Relaxed structures from a DFT study of Ni on Hf's site in HfO2 (P42/nmc)

They can include metastable forms and reference structures, such as a clean host or a free molecule. Learned potentials proposed many of the starting structures, and made any amorphous part.

A periodic cell (Hf19NiO40, charge +5, atomic moments summing to 2.7 μB), relaxed in r2SCAN with forces of up to 0.29 eV/Å left:
60
Lattice="3.5764 7.1528 -5.2019 3.5764 7.1528 5.2019 7.1528 -3.5764 -5.2019" pbc="T T T"
O 9.9 2.721 -7.993
O 7.995 4.368 -7.563
Hf 9.803 4.343 -6.481
Hf 6.211 4.406 -6.506
O 6.259 2.691 -5.363
O 6.306 6.167 -5.425
O 9.925 2.571 -5.338
O 9.987 6.123 -5.291
O 13.438 10.029 -5.327
O 6.325 -0.943 -5.233
O 4.338 4.423 -4.99
O 8.15 4.365 -5.031
O 8.018 0.835 -4.889
O 11.743 8.089 -4.863
O 8.196 7.989 -4.838
Hf 8.197 6.124 -4.033
Hf 8.104 2.645 -3.922
Hf 4.473 6.26 -3.942
Hf 7.899 -0.956 -3.759
Hf 4.599 2.61 -3.835
Hf 11.657 6.289 -3.776
Hf 11.635 9.91 -3.831
O 6.503 9.57 -3.059
O 2.773 2.636 -2.904
O 6.377 6.428 -2.908
O 6.385 2.593 -2.765
O 9.817 9.633 -2.776
O 6.184 -0.975 -2.671
O 9.778 2.629 -2.681
O 9.694 6.521 -2.661
O 4.617 4.495 -2.455
O 8.103 4.508 -2.467
O 7.994 11.548 -2.413
O 8.158 0.611 -2.277
O 4.547 0.879 -2.27
O 11.755 7.99 -2.276
O 4.477 8.163 -2.245
O 7.107 8.714 -2.25
O 6.349 6.446 -1.467
Hf 6.37 4.281 -1.368
Hf 2.848 4.485 -1.389
Hf 9.763 4.599 -1.28
Hf 6.335 0.74 -1.207
Hf 2.704 0.923 -1.25
Hf 6.261 11.813 -1.154
Hf 10.059 8.023 -1.135
Ni 5.916 8.188 -0.947
O 3.057 2.784 -0.328
O 5.972 9.822 -0.315
O 6.381 2.594 -0.221
O 7.865 4.607 0.218
O 4.922 4.669 0.194
O 8.002 8.004 0.245
O 1.169 0.943 0.343
O 4.699 7.898 0.389
Hf 4.738 2.805 1.059
Hf 8.073 6.314 1.426
Hf 4.383 6.201 1.464
O 6.235 6.309 2.323
O 4.393 8.172 2.933

A periodic cell (Hf19NiO40, charge +5, atomic moments summing to 0.9 μB), relaxed in r2SCAN with forces of up to 0.29 eV/Å left:
60
Lattice="3.5764 7.1528 -5.2019 3.5764 7.1528 5.2019 7.1528 -3.5764 -5.2019" pbc="T T T"
O 9.969 2.828 -7.994
O 9.794 6.13 -7.898
O 8 4.383 -7.577
Hf 6.197 4.407 -6.519
Hf 9.826 4.371 -6.483
O 6.141 2.598 -5.425
O 6.315 6.182 -5.429
O 9.961 2.625 -5.329
O 9.961 6.119 -5.288
O 13.44 10.016 -5.339
O 6.306 -0.873 -5.246
O 8.082 4.334 -5.055
O 4.387 4.45 -5.032
O 8.079 0.853 -4.93
O 8.188 7.992 -4.851
O 11.713 8.102 -4.876
Hf 8.181 6.112 -4.05
Hf 4.494 6.217 -3.983
Hf 4.472 2.606 -3.926
Hf 8.078 2.636 -3.899
Hf 11.691 9.913 -3.853
Hf 7.936 -0.914 -3.753
Hf 11.71 6.283 -3.823
O 6.582 9.496 -3.003
O 6.343 6.429 -2.923
O 2.753 2.603 -2.808
O 6.322 2.619 -2.837
O 9.854 9.645 -2.82
O 9.754 2.632 -2.689
O 9.73 6.519 -2.69
O 4.568 4.481 -2.497
O 8.097 4.527 -2.485
O 7.963 11.515 -2.447
O 8.133 0.659 -2.302
O 4.54 0.818 -2.294
O 11.833 8.077 -2.319
O 7.184 8.649 -2.192
O 4.595 8.346 -2
O 6.267 6.412 -1.482
Hf 6.341 4.276 -1.423
Hf 2.889 4.508 -1.33
Hf 9.74 4.62 -1.267
Hf 6.311 0.74 -1.215
Hf 2.708 0.945 -1.228
Hf 10.143 8.024 -1.237
Hf 6.231 11.785 -1.149
Ni 6.045 8.161 -0.844
O 6.354 2.601 -0.274
O 3.026 2.793 -0.267
O 6.117 9.866 -0.208
O 7.879 4.592 0.191
O 4.883 4.673 0.153
O 7.658 7.916 0.256
O 1.163 0.956 0.421
O 4.804 7.918 0.472
Hf 4.755 2.819 1.044
Hf 4.363 6.197 1.485
Hf 8.045 6.247 1.458
O 6.212 6.209 2.353
O 4.39 8.14 2.984

A periodic cell (Hf19NiO40, charge +5, atomic moments summing to 4.6 μB), relaxed in r2SCAN with forces of up to 0.32 eV/Å left:
60
Lattice="3.5764 7.1528 -5.2019 3.5764 7.1528 5.2019 7.1528 -3.5764 -5.2019" pbc="T T T"
O 9.874 2.759 -7.99
O 7.956 4.397 -7.609
Hf 6.196 4.41 -6.479
Hf 9.745 4.357 -6.535
O 6.395 6.197 -5.455
O 6.213 2.64 -5.381
O 10.014 2.634 -5.343
O 10.007 6.072 -5.27
O 13.432 10.018 -5.323
O 6.343 -0.942 -5.231
O 8.112 4.313 -5.063
O 4.452 4.519 -4.985
O 8.079 0.833 -4.89
O 8.272 7.964 -4.831
O 11.767 8.055 -4.841
Hf 8.165 6.087 -4.06
Hf 8.313 9.896 -4.099
Hf 4.468 2.613 -3.96
Hf 8.044 2.628 -3.868
Hf 4.466 6.273 -3.912
Hf 11.628 9.924 -3.874
Hf 7.892 -0.958 -3.729
Hf 11.595 6.33 -3.715
O 6.431 9.728 -3.116
O 2.729 2.586 -2.904
O 6.38 6.442 -2.934
O 6.297 2.617 -2.794
O 9.854 9.613 -2.784
O 6.174 -1 -2.668
O 9.746 2.621 -2.685
O 9.685 6.502 -2.653
O 8.067 4.486 -2.498
O 4.564 4.535 -2.446
O 7.123 8.818 -2.4
O 8.008 11.564 -2.39
O 8.11 0.665 -2.259
O 4.529 0.831 -2.292
O 11.769 7.96 -2.253
O 4.498 8.217 -2.138
O 6.43 6.422 -1.496
Hf 6.321 4.267 -1.385
Hf 2.679 0.922 -1.278
Hf 2.858 4.495 -1.327
Hf 9.713 4.583 -1.276
Hf 6.289 0.736 -1.211
Hf 10.072 8.004 -1.136
Hf 6.256 11.794 -1.145
Ni 5.954 8.176 -0.88
O 3.12 2.744 -0.381
O 6.328 9.887 -0.28
O 6.396 2.583 -0.229
O 4.902 4.624 0.21
O 7.874 4.601 0.179
O 7.932 7.939 0.193
O 1.204 0.949 0.401
O 4.805 7.937 0.523
Hf 8.052 6.298 1.429
Hf 4.347 6.142 1.489
O 6.208 6.316 2.297
O 4.365 8.153 2.989

A periodic cell (Hf19NiO40, charge +1, atomic moments summing to 1 μB), relaxed in r2SCAN with forces of up to 0.45 eV/Å left:
60
Lattice="3.5764 7.1528 -5.2019 3.5764 7.1528 5.2019 7.1528 -3.5764 -5.2019" pbc="T T T"
O 9.731 2.687 -8.024
O 8.123 4.579 -7.512
Hf 10.004 4.365 -6.543
Hf 6.354 4.397 -6.442
Hf 9.884 7.898 -6.296
O 6.457 6.237 -5.508
O 6.206 2.639 -5.397
O 10.015 2.639 -5.442
O 13.34 9.946 -5.394
O 9.956 6.056 -5.326
O 8.063 4.314 -4.939
O 4.456 4.55 -4.93
O 8.121 0.867 -4.833
O 11.65 8.02 -4.775
O 8.324 7.979 -4.675
Hf 4.44 2.75 -3.956
Hf 8.135 6.085 -3.977
Hf 11.562 9.936 -3.968
Hf 8.132 -1.002 -3.911
Hf 4.307 6.317 -3.872
Hf 7.992 2.595 -3.768
Hf 11.646 6.227 -3.825
Hf 8.061 9.814 -3.796
Hf 4.648 -0.85 -3.699
O 6.279 6.231 -2.977
O 6.242 10.26 -2.966
O 2.729 2.539 -2.866
O 9.843 2.663 -2.825
O 6.165 2.779 -2.842
O 9.751 6.31 -2.754
O 9.912 9.824 -2.776
O 6.447 -0.837 -2.726
O 4.502 8.006 -2.497
O 8.045 4.422 -2.345
O 4.391 4.502 -2.339
O 8.164 11.743 -2.283
O 11.621 7.835 -2.184
O 4.565 0.748 -2.133
O 8.004 1.158 -2.131
O 7.888 8.396 -2.116
O 6.337 6.383 -1.499
Hf 2.654 0.84 -1.396
Hf 6.206 4.255 -1.333
Hf 9.801 4.536 -1.305
Hf 9.733 8.021 -1.254
Hf 6.3 11.672 -1.332
Hf 2.644 4.418 -1.232
Ni 6.362 8.175 -0.976
O 2.879 2.609 -0.261
O 6.323 9.884 -0.28
O 6.343 2.606 -0.21
O 9.851 6.232 -0.139
O 0.992 0.856 0.149
O 4.795 7.948 0.186
O 4.766 4.517 0.297
O 7.823 4.629 0.276
O 8.003 7.987 0.378
Hf 4.427 6.22 1.356
O 6.291 6.436 2.159
O 4.39 8.077 2.807

A periodic cell (Hf19NiO40, charge +1, atomic moments summing to 2.9 μB), relaxed in r2SCAN with forces of up to 0.33 eV/Å left:
60
Lattice="3.5764 7.1528 -5.2019 3.5764 7.1528 5.2019 7.1528 -3.5764 -5.2019" pbc="T T T"
O 9.718 2.651 -8.006
O 8.145 4.595 -7.527
Hf 10.009 4.348 -6.484
Hf 6.366 4.382 -6.461
Hf 9.888 7.922 -6.311
O 6.491 6.219 -5.531
O 6.202 2.63 -5.402
O 9.948 2.589 -5.42
O 13.348 9.938 -5.38
O 9.888 6.092 -5.347
O 8.073 4.29 -4.958
O 4.469 4.543 -4.943
O 8.044 0.84 -4.831
O 8.273 7.996 -4.671
O 11.575 8.028 -4.748
Hf 8.137 6.075 -4.021
Hf 11.572 9.951 -3.979
Hf 8.136 -1.035 -3.894
Hf 4.44 2.748 -3.95
Hf 4.293 6.307 -3.858
Hf 8.002 2.579 -3.775
Hf 11.641 6.208 -3.834
Hf 8.095 9.85 -3.826
Hf 4.65 -0.854 -3.683
O 6.279 6.254 -2.991
O 2.732 2.539 -2.861
O 6.251 10.217 -2.947
O 9.847 2.687 -2.808
O 6.17 2.758 -2.838
O 9.735 6.31 -2.752
O 9.948 9.869 -2.782
O 6.459 -0.792 -2.732
O 4.459 7.991 -2.498
O 8.036 4.425 -2.372
O 4.407 4.501 -2.36
O 8.159 11.711 -2.294
O 11.642 7.802 -2.173
O 4.559 0.754 -2.144
O 8.03 1.181 -2.111
O 8.007 8.45 -2.123
O 6.324 6.387 -1.517
Hf 2.664 0.843 -1.373
Hf 6.215 4.262 -1.342
Hf 9.783 4.517 -1.321
Hf 6.318 11.668 -1.323
Hf 2.677 4.407 -1.246
Hf 9.859 7.981 -1.208
Ni 6.526 8.225 -1.042
O 2.879 2.625 -0.256
O 6.304 2.624 -0.202
O 6.265 9.912 -0.236
O 9.851 6.195 -0.13
O 1.032 0.832 0.172
O 7.824 4.631 0.249
O 4.599 7.962 0.23
O 4.759 4.548 0.274
O 7.975 7.981 0.374
Hf 4.415 6.251 1.354
O 6.28 6.435 2.148
O 4.4 8.095 2.849

A periodic cell (Hf19NiO40, charge +3, atomic moments summing to 0.9 μB), relaxed in r2SCAN with forces of up to 0.34 eV/Å left:
60
Lattice="3.5764 7.1528 -5.2019 3.5764 7.1528 5.2019 7.1528 -3.5764 -5.2019" pbc="T T T"
O 9.883 2.775 -8.107
O 7.948 4.426 -7.571
Hf 6.151 4.418 -6.547
Hf 9.792 4.496 -6.474
O 9.466 6.423 -5.575
O 9.868 2.614 -5.507
O 6.192 2.684 -5.496
O 13.281 9.936 -5.472
O 6.287 6.134 -5.41
O 8.039 0.872 -5.024
O 8.112 4.347 -4.995
O 4.335 4.494 -4.968
O 11.621 8.053 -5.036
O 11.074 4.65 -4.805
O 7.774 8.057 -4.627
Hf 8.033 -0.954 -3.96
Hf 8.149 2.612 -3.959
Hf 8.108 6.096 -3.989
Hf 8.172 9.994 -4.042
Hf 4.609 2.754 -3.904
Hf 11.705 6.321 -3.897
Hf 11.65 9.857 -3.937
Hf 4.548 6.302 -3.844
O 6.379 2.437 -2.963
O 2.794 2.761 -2.987
O 6.464 9.246 -3.002
O 6.275 -1.01 -2.885
O 9.79 6.503 -2.876
O 9.812 9.614 -2.903
O 9.862 2.683 -2.827
O 6.379 6.486 -2.744
O 8.235 0.639 -2.453
O 4.665 4.494 -2.432
O 8.036 4.54 -2.385
O 11.787 8.089 -2.435
O 7.948 11.379 -2.38
O 4.469 0.821 -2.269
O 4.488 8.042 -2.286
Ni 6.188 8.044 -1.595
Hf 6.416 0.929 -1.438
Hf 2.836 4.473 -1.408
Hf 9.844 4.503 -1.371
Hf 10.109 8.02 -1.298
Hf 2.683 0.843 -1.217
Hf 6.308 4.775 -1.192
Hf 6.274 11.659 -1.216
O 7.977 7.935 -1.081
O 6.078 9.649 -0.465
O 6.173 2.675 -0.348
O 2.771 2.758 -0.316
O 10.004 6.197 -0.269
O 5.97 6.64 -0.312
O 4.622 4.622 0.201
O 1.029 0.833 0.254
O 7.838 4.597 0.272
O 8.099 7.988 0.373
Hf 4.408 6.463 1.199
Hf 7.986 6.197 1.525
O 6.133 6.23 2.384
O 4.503 8.184 2.865

A periodic cell (Hf19NiO40, charge +2), relaxed in r2SCAN with forces of up to 0.44 eV/Å left:
60
Lattice="3.5764 7.1528 -5.2019 3.5764 7.1528 5.2019 7.1528 -3.5764 -5.2019" pbc="T T T"
O 9.926 2.887 -8.075
O 8.106 4.506 -7.492
Hf 6.347 4.406 -6.465
Hf 10.071 4.385 -6.542
Hf 9.864 7.885 -6.338
O 6.142 2.62 -5.4
O 10.005 2.647 -5.432
O 6.263 6.219 -5.438
O 13.37 9.938 -5.433
O 9.95 6.074 -5.324
O 8.08 0.882 -4.942
O 8.025 4.354 -4.927
O 4.321 4.464 -4.919
O 11.72 8.005 -4.866
O 8.197 7.941 -4.768
Hf 4.422 6.243 -4.006
Hf 4.427 2.682 -3.925
Hf 8.167 6.094 -3.918
Hf 11.698 6.199 -3.895
Hf 11.644 9.849 -3.891
Hf 8.147 -0.867 -3.808
Hf 8.003 2.604 -3.836
Hf 8.067 9.789 -3.843
Hf 4.591 -0.93 -3.729
O 6.285 6.266 -2.953
O 6.326 10.335 -3.01
O 2.695 2.567 -2.838
O 9.784 2.593 -2.829
O 6.211 2.773 -2.848
O 9.846 6.38 -2.778
O 9.878 9.82 -2.809
O 6.377 -1.011 -2.748
O 7.952 0.95 -2.276
O 4.431 4.473 -2.347
O 8.086 4.482 -2.336
O 11.711 8.115 -2.308
O 4.57 0.795 -2.235
O 4.797 8.308 -2.189
O 8.15 11.768 -2.242
O 7.873 8.358 -2.119
O 6.3 6.361 -1.488
Hf 2.672 0.848 -1.341
Hf 6.247 4.22 -1.317
Hf 9.833 8.065 -1.331
Hf 6.263 11.66 -1.337
Hf 2.714 4.433 -1.24
Hf 9.803 4.582 -1.222
Ni 6.306 8.144 -0.97
O 2.887 2.64 -0.281
O 6.242 9.83 -0.291
O 6.358 2.547 -0.208
O 9.747 6.331 -0.158
O 0.939 0.953 0.294
O 4.787 4.51 0.298
O 7.851 4.561 0.283
O 4.806 7.904 0.268
O 7.694 7.942 0.355
Hf 4.415 6.166 1.437
O 6.291 6.347 2.267
O 4.394 8.039 2.879

A periodic cell (Hf19NiO40, charge +2, atomic moments summing to 1.9 μB), relaxed in r2SCAN with forces of up to 0.48 eV/Å left:
60
Lattice="3.5764 7.1528 -5.2019 3.5764 7.1528 5.2019 7.1528 -3.5764 -5.2019" pbc="T T T"
O 9.946 2.849 -8.012
O 8.132 4.517 -7.466
Hf 6.373 4.379 -6.459
Hf 10.111 4.407 -6.489
O 6.14 2.61 -5.405
O 9.915 2.627 -5.385
O 6.196 6.188 -5.443
O 13.368 9.928 -5.383
O 9.872 6.137 -5.349
O 8.063 0.862 -4.929
O 4.235 4.375 -4.866
O 7.978 4.39 -4.872
O 8.06 7.932 -4.934
O 11.755 7.969 -4.868
Hf 4.392 6.203 -4.034
Hf 4.478 2.605 -3.857
Hf 8.047 2.6 -3.875
Hf 8.154 6.16 -3.894
Hf 11.651 6.169 -3.862
Hf 8.109 9.735 -3.928
Hf 8.215 -0.878 -3.799
Hf 11.657 9.827 -3.841
O 6.233 6.28 -2.956
O 6.425 10.337 -3.004
O 2.682 2.571 -2.872
O 6.395 -0.997 -2.764
O 9.76 2.68 -2.772
O 6.275 2.758 -2.826
O 9.881 6.346 -2.8
O 9.857 9.92 -2.819
O 4.595 0.86 -2.323
O 8.005 0.918 -2.293
O 4.457 4.428 -2.295
O 8.06 4.582 -2.28
O 8.002 8.196 -2.344
O 11.669 8.169 -2.295
O 4.802 8.361 -2.169
O 8.155 11.933 -2.136
O 6.259 6.393 -1.505
Hf 2.723 0.835 -1.317
Hf 6.26 4.208 -1.277
Hf 2.691 4.462 -1.26
Hf 9.789 8.029 -1.318
Hf 6.282 11.674 -1.323
Hf 6.307 0.73 -1.217
Hf 9.816 4.542 -1.233
Ni 6.363 8.152 -1.054
O 6.255 9.765 -0.366
O 2.839 2.669 -0.29
O 6.327 2.501 -0.194
O 9.75 6.292 -0.186
O 0.943 0.933 0.347
O 4.812 4.534 0.338
O 7.83 4.528 0.317
O 4.556 7.942 0.33
O 7.81 7.933 0.262
Hf 8.194 6.206 1.439
Hf 4.413 6.193 1.478
O 6.323 6.433 2.201
O 4.429 8.037 2.954

A periodic cell (Hf47NiO96, charge +2), relaxed in r2SCAN with forces of up to 0.17 eV/Å left:
144
Lattice="0 -7.1528 10.4038 7.1528 -10.7293 0 7.1528 10.7293 0" pbc="T T T"
O 7.997 -6.127 0.227
O 7.995 -2.622 0.236
O 8.036 7.907 0.233
O 4.572 -6.274 0.346
O 11.715 -2.671 0.33
O 4.439 -2.629 0.275
O 8.078 0.913 0.276
O 11.697 0.886 0.304
O 8.06 4.425 0.287
O 4.371 4.457 0.279
O 4.308 0.909 0.43
O 0.993 0.893 0.603
Hf 8.04 -7.894 1.222
Hf 0.885 -1.042 1.222
Hf 11.606 -4.49 1.272
Hf 4.467 -4.42 1.266
Hf 7.995 -4.38 1.31
Hf 7.947 -0.863 1.323
Hf 11.606 -0.897 1.33
Hf 11.617 2.671 1.345
Hf 4.35 -0.902 1.384
Hf 4.353 2.729 1.371
Hf 7.959 2.654 1.351
Hf 7.997 6.185 1.352
O 9.739 -7.822 2.282
O 2.679 -4.562 2.31
O 6.217 -4.434 2.32
O 9.818 -4.378 2.298
O 2.58 -1.122 2.289
O 9.784 -0.895 2.279
O 6.162 -0.773 2.343
O 6.16 2.576 2.344
O 9.785 2.682 2.308
O 6.208 6.229 2.332
O 6.359 -8.265 2.398
O 13.506 -0.688 2.399
O 4.52 -6.431 2.949
O 7.981 -6.189 2.854
O 0.826 -2.769 2.858
O 4.465 -2.717 2.888
O 7.989 -2.622 2.859
O 11.663 -2.528 2.921
O 7.996 0.903 2.875
O 11.524 0.897 2.883
O 7.992 4.43 2.914
O 4.466 4.507 2.891
O 4.274 0.882 3.118
Hf 9.797 -6.276 3.849
Hf 2.645 -2.668 3.849
Hf 6.087 -9.837 3.906
Hf 2.67 -6.266 3.882
Hf 6.22 -2.731 3.943
Hf 9.8 -2.648 3.86
Hf 13.415 -2.617 3.948
Hf 6.201 0.905 3.925
Hf 9.737 0.921 3.895
O 8.385 -9.852 4.046
Hf 6.28 -6.33 3.959
Hf 6.207 4.532 3.958
Ni 3.075 0.885 4.521
O 10.229 -8.021 4.841
O 2.799 -4.505 4.896
O 6.438 -4.539 4.898
O 9.89 -4.418 4.888
O 13.527 -4.392 4.929
O 3.087 -0.939 4.854
O 6.287 -0.895 4.937
O 9.859 -0.861 4.91
O 6.255 2.712 4.949
O 9.89 2.683 4.935
O 6.444 -11.555 5.017
O 6.466 -8.127 5.015
O 4.56 -9.829 5.461
O 8.497 -9.848 5.505
O 4.604 -6.31 5.547
O 8.23 -6.299 5.49
O 11.748 -6.14 5.526
O 4.662 -2.792 5.535
O 1.061 -2.661 5.476
O 8.088 -2.66 5.472
O 11.711 -2.613 5.507
O 8.051 0.925 5.461
O 8.08 4.479 5.545
O 4.549 0.893 5.599
Hf 11.643 -7.91 6.516
Hf 0.866 -4.469 6.529
Hf 4.425 -4.537 6.547
Hf 8.051 -4.436 6.459
Hf 11.593 -4.376 6.525
Hf 4.493 -1.02 6.542
Hf 8.015 -0.862 6.469
Hf 11.562 -0.863 6.544
Hf 8.004 2.683 6.535
Hf 7.953 -11.749 6.641
Hf 4.392 -8.069 6.552
Hf 7.967 -7.944 6.637
O 9.819 -11.662 7.487
O 9.836 -8.085 7.485
O 2.643 -8.03 7.536
O 9.817 -4.555 7.524
O 6.268 -4.542 7.517
O 2.654 -4.423 7.523
O 13.384 -4.439 7.537
O 6.296 -0.938 7.55
O 9.789 -0.884 7.517
O 6.177 -11.669 7.586
O 6.181 -8.025 7.592
O 6.256 2.682 7.56
O 7.989 -9.841 7.993
O 7.997 -13.356 8.073
O 4.427 -9.833 8.07
O 8.027 -6.369 8.106
O 11.616 -6.311 8.106
O 8.05 -2.768 8.078
O 4.475 -2.673 8.097
O 11.556 -2.709 8.112
O 4.471 0.821 8.127
O 8.02 0.893 8.06
O 0.864 -6.222 8.207
O 4.407 -6.227 8.181
Hf 9.824 -9.803 9.047
Hf 6.193 -13.382 9.15
Hf 2.631 -9.88 9.099
Hf 6.209 -9.769 9.137
Hf 9.835 -6.259 9.13
Hf 6.231 -6.233 9.117
Hf 6.271 -2.715 9.094
Hf 9.792 -2.721 9.136
Hf 2.673 -2.626 9.098
Hf 6.239 0.849 9.121
Hf 2.632 -6.253 9.211
Hf 13.363 -6.272 9.155
O 6.326 -15.197 10.143
O 6.187 -11.557 10.13
O 9.847 -11.557 10.091
O 2.572 -8.09 10.113
O 9.922 -8.056 10.098
O 13.5 -8.071 10.146
O 9.941 -4.486 10.137
O 2.559 -4.415 10.105
O 6.218 -0.966 10.136
O 9.91 -0.936 10.109
O 6.228 -7.991 10.162
O 6.22 -4.477 10.152

A periodic cell (Hf47NiO96, charge +2), relaxed in r2SCAN:
144
Lattice="0 -7.1528 10.4038 7.1528 -10.7293 0 7.1528 10.7293 0" pbc="T T T"
O 8.047 -6.267 0.249
O 4.482 -2.754 0.24
O 8.082 7.973 0.236
O 4.485 -6.316 0.306
O 8.02 -2.695 0.272
O 11.731 -2.686 0.281
O 8.053 0.828 0.283
O 11.674 0.839 0.278
O 0.965 0.879 0.348
O 4.462 0.877 0.345
O 4.541 4.444 0.262
O 8.08 4.412 0.313
Hf 0.861 -0.981 1.192
Hf 4.536 -0.98 1.201
Hf 8.123 -8.054 1.32
Hf 4.503 -4.522 1.294
Hf 8.03 -4.515 1.273
Hf 11.671 -4.518 1.262
Hf 8.053 -0.932 1.32
Hf 11.649 -0.922 1.32
Hf 8.026 2.602 1.313
Hf 11.678 2.611 1.31
Hf 4.428 2.666 1.332
Hf 8.043 6.205 1.295
O 9.851 -7.534 2.175
O 6.318 -8.081 2.325
O 6.261 -4.348 2.299
O 9.852 -4.329 2.266
O 2.698 -0.825 2.267
O 9.852 -0.815 2.304
O 13.504 -0.751 2.313
O 6.205 -0.746 2.315
O 6.232 2.646 2.332
O 9.855 2.67 2.326
O 6.286 6.389 2.296
O 2.698 -4.483 2.352
O 0.939 -2.639 2.822
O 4.452 -2.646 2.827
O 4.512 -6.272 2.899
O 7.995 -6.068 2.911
O 8.026 -2.524 2.904
O 11.673 -2.514 2.904
O 8.033 0.937 2.909
O 11.678 0.929 2.905
O 8.029 4.458 2.908
O 4.548 4.668 2.91
O 8.315 -9.522 3.018
O 4.234 1.202 3.036
O 2.692 -0.757 3.709
Hf 6.41 -9.818 3.836
Hf 9.853 -6.184 3.814
Hf 6.169 0.909 3.85
Hf 2.696 -6.4 3.851
Hf 2.693 -2.951 3.882
Hf 6.234 -2.656 3.877
Hf 9.858 -2.656 3.853
Hf 13.471 -2.653 3.872
Hf 9.863 0.878 3.873
Hf 6.272 -6.268 3.98
Hf 6.267 4.46 3.985
Ni 2.689 1.04 4.216
O 6.42 -11.59 4.935
O 6.431 -8.112 4.935
O 9.83 -7.957 4.876
O 2.67 -4.673 4.944
O 6.098 -4.414 4.902
O 9.81 -4.385 4.912
O 13.555 -4.407 4.902
O 6.061 -0.867 4.927
O 9.816 -0.894 4.933
O 6.059 2.625 4.935
O 9.815 2.636 4.961
O 1.145 -2.642 5.446
O 8.396 -9.923 5.488
O 4.495 -9.849 5.483
O 4.571 -6.348 5.523
O 7.995 -6.2 5.505
O 11.637 -6.194 5.495
O 4.193 -2.652 5.461
O 7.921 -2.651 5.49
O 11.691 -2.656 5.48
O 4.088 0.809 5.514
O 7.947 0.879 5.482
O 7.917 4.385 5.535
Hf 8.054 -8.015 6.469
Hf 11.6 -8.02 6.468
Hf 0.889 -4.507 6.482
Hf 4.462 -4.513 6.486
Hf 8.053 -4.417 6.522
Hf 11.6 -4.422 6.524
Hf 8.071 -0.877 6.5
Hf 11.581 -0.881 6.495
Hf 7.95 -11.671 6.575
Hf 4.459 -8.107 6.561
Hf 4.552 -0.947 6.574
Hf 8.041 2.622 6.561
O 9.826 -11.72 7.356
O 6.276 -8.111 7.519
O 9.826 -8.096 7.518
O 6.252 -4.509 7.512
O 9.826 -4.525 7.524
O 13.403 -4.504 7.508
O 2.676 -4.44 7.509
O 9.828 -0.885 7.532
O 6.227 2.634 7.52
O 6.178 -11.64 7.553
O 2.675 -8.045 7.564
O 6.322 -0.903 7.554
O 7.994 -13.401 8.052
O 8.029 -9.943 8.061
O 4.452 -9.828 8.084
O 0.898 -6.261 8.121
O 4.459 -6.269 8.118
O 8.046 -6.337 8.087
O 11.611 -6.325 8.081
O 4.512 -2.672 8.062
O 8.07 -2.749 8.104
O 11.592 -2.749 8.101
O 4.478 0.799 8.065
O 8.063 0.903 8.081
Hf 2.671 -2.719 9.033
Hf 6.23 -13.467 9.123
Hf 2.677 -9.907 9.119
Hf 6.247 -9.887 9.098
Hf 9.825 -9.855 9.053
Hf 2.674 -6.296 9.146
Hf 6.263 -6.286 9.096
Hf 9.827 -6.328 9.104
Hf 13.391 -6.283 9.087
Hf 6.273 -2.746 9.128
Hf 6.256 0.847 9.098
Hf 9.829 -2.768 9.158
O 9.879 -11.644 10.033
O 6.255 -15.246 10.122
O 6.25 -11.674 10.127
O 6.193 -8.087 10.124
O 9.866 -8.114 10.129
O 13.529 -8.076 10.115
O 9.851 -4.552 10.135
O 2.7 -4.486 10.088
O 6.32 -4.527 10.126
O 9.856 -0.957 10.135
O 6.307 -0.946 10.124
O 2.704 -8.106 10.188

A periodic cell (Hf19NiO40, charge +3, atomic moments summing to 0.8 μB), relaxed in r2SCAN with forces of up to 0.17 eV/Å left:
60
Lattice="3.5764 7.1528 -5.2019 3.5764 7.1528 5.2019 7.1528 -3.5764 -5.2019" pbc="T T T"
O 9.937 2.915 -8.098
O 9.95 6.126 -7.934
O 8.069 4.509 -7.517
Hf 10.043 4.385 -6.555
Hf 6.331 4.367 -6.45
Hf 9.876 7.898 -6.309
O 6.105 2.563 -5.4
O 10.004 2.645 -5.438
O 6.312 6.217 -5.438
O 13.379 9.935 -5.443
O 9.918 6.068 -5.302
O 8.081 0.86 -4.98
O 7.998 4.293 -4.962
O 4.362 4.466 -4.976
O 11.686 8.025 -4.872
O 8.23 7.968 -4.557
Hf 8.174 6.04 -3.954
Hf 4.442 6.251 -4.024
Hf 4.431 2.703 -3.94
Hf 11.693 6.232 -3.878
Hf 8.104 9.89 -3.871
Hf 11.652 9.874 -3.906
Hf 8.142 -0.892 -3.784
Hf 8.004 2.578 -3.831
Hf 4.582 -0.924 -3.709
O 6.327 10.321 -3.02
O 6.309 6.311 -2.929
O 2.711 2.537 -2.847
O 9.776 2.57 -2.83
O 6.207 2.739 -2.841
O 9.9 9.766 -2.779
O 9.819 6.417 -2.739
O 4.453 4.481 -2.411
O 8.092 4.472 -2.378
O 7.942 0.928 -2.284
O 11.804 8.08 -2.335
O 8.167 11.733 -2.308
O 4.565 0.744 -2.154
O 4.781 8.292 -2.196
O 7.814 8.413 -1.97
O 6.296 6.363 -1.476
Hf 2.636 0.852 -1.366
Hf 6.263 11.661 -1.362
Hf 6.262 4.227 -1.348
Hf 10.035 8.024 -1.314
Hf 2.798 4.426 -1.234
Hf 9.781 4.596 -1.209
Ni 6.229 8.141 -0.929
O 2.951 2.635 -0.295
O 6.187 9.846 -0.288
O 6.321 2.576 -0.201
O 9.74 6.34 -0.127
O 4.775 4.549 0.24
O 4.771 7.928 0.245
O 0.952 0.956 0.267
O 7.858 4.567 0.259
O 7.613 7.95 0.381
Hf 4.395 6.193 1.428
O 6.261 6.391 2.248
O 4.353 8.061 2.852
